DFT results

With PET-OMat-S (machine-learned potential), we obtain for Ga3SiCP3 (space group Pm, monoclinic) a volume per atom of 17.7 Å3/atom.
With PET-OMat-S (machine-learned potential), we obtain for Ir12CoNi2 (space group I4/m) a volume per atom of 13.8 Å3/atom.
Calculations on TaNb4Ga3 (space group I4/mcm) with r²SCAN yield a volume per atom of 16.8 Å3/atom.
With GGA-PBEsol, we obtain for Cs2KRhCl6 (space group Fm-3m) a volume per atom of 29.1 Å3/atom.
With r2SCAN+D3(BJ), we obtain for Nb2Pt2S6TeSe (space group Cm, monoclinic) a volume per atom of 20.2 Å3/atom.
With HSE, we obtain for Sr2Li2CuAgO4 (space group C2, monoclinic) a volume per atom of 14.7 Å3/atom.
With HISS+SOC, we obtain for La2Y2PtCu3 (space group Pmm2, orthorhombic) a volume per atom of 24.1 Å3/atom.
Calculations on KAs2 (space group C2/m, monoclinic) with HSE yield a volume per atom of 29.5 Å3/atom.
With r²SCAN, we obtain for YInV2O8 (space group I-4m2, tetragonal) a volume per atom of 12.8 Å3/atom.
Calculations on Pb6S2SeTe3 (space group C2/m, monoclinic) with PET-MAD-S 1.6 (machine-learned potential) yield a volume per atom of 31.3 Å3/atom.
With PET-OMAD-S (machine-learned potential), we obtain for Y6AsP4Bi (space group C2/m) a volume per atom of 23.6 Å3/atom.
Calculations on CdS (space group R3m, rhombohedral) with HSE yield a volume per atom of 25.5 Å3/atom. Measurements on CdS (F-43m) find a volume of 24.81 Å³/atom (diffraction).
Calculations on Co4Ni3 (space group Immm, orthorhombic) with EAM (force field) yield a volume per atom of 11.9 Å3/atom.
Calculations on CoNi2Cu (space group R-3m) with GGA-PBEsol yield a volume per atom of 10.6 Å3/atom.
Calculations on BaAs2F8 (space group C2/m, monoclinic) with rev-vdW-DF2 yield a volume per atom of 14.9 Å3/atom.
With r²SCAN, we obtain for MgLa2Pt2Al3 (space group Cm, monoclinic) a volume per atom of 21.8 Å3/atom.
Calculations on Ge3C5 (space group Cm, monoclinic) with DFT-LDA yield a volume per atom of 10.3 Å3/atom.
Calculations on Ir6Pt4NiPd (space group P-1) with r2SCAN+rVV10 yield a volume per atom of 14.2 Å3/atom.
Calculations on AgCoTe2 (space group R-3m, rhombohedral) with GGA-PBEsol yield a volume per atom of 23.7 Å3/atom.
With GGA-PBEsol, we obtain for CrMnAl (space group I4mm) a volume per atom of 11.7 Å3/atom.
Calculations on HfZr3Al2 (space group P-3m1, trigonal) with HSE yield a volume per atom of 20.4 Å3/atom.
With PET-OMAD-S+D3(BJ) (machine-learned potential), we obtain for LiAgHgSnS3Te (space group P1, triclinic) a volume per atom of 23.8 Å3/atom.
Calculations on Ti3Co4Ge4 (space group Immm, orthorhombic) with r²SCAN yield a volume per atom of 13.5 Å3/atom.
Calculations on Sc2FeCo3 (space group P63/mmc, hexagonal) with PET-OMat-S (machine-learned potential) yield a volume per atom of 13.9 Å3/atom.
With rVV10, we obtain for SiS2 (space group P21/c, monoclinic) a volume per atom of 23.1 Å3/atom. In experiments on SiS2 (I-42d), the volume is 21.34 Å³/atom (diffraction).
Calculations on ZnMoF6 (space group R-3, rhombohedral) with r2SCAN+rVV10 yield a volume per atom of 12.5 Å3/atom.
Calculations on PtSSe (space group Cm) with HSE06+D3 yield a volume per atom of 19.7 Å3/atom.
With vdW-DF3-opt2, we obtain for HfZr3Ir4Sb4 (space group P-42m, tetragonal) a volume per atom of 21.6 Å3/atom.
With r2SCAN+D3(BJ), we obtain for Sc6Pd2Ga3Sn (space group I4mm, tetragonal) a volume per atom of 18.8 Å3/atom.
With SevenNet-l3i5 (machine-learned potential), we obtain for MnFePtNi9 (space group Amm2) a volume per atom of 11.3 Å3/atom.
With GGA-PBEsol, we obtain for BaSr3O8 (space group Immm, orthorhombic) a volume per atom of 14.3 Å3/atom.
Calculations on Al2PAs (space group P-6m2, hexagonal) with r²SCAN yield a volume per atom of 17.0 Å3/atom.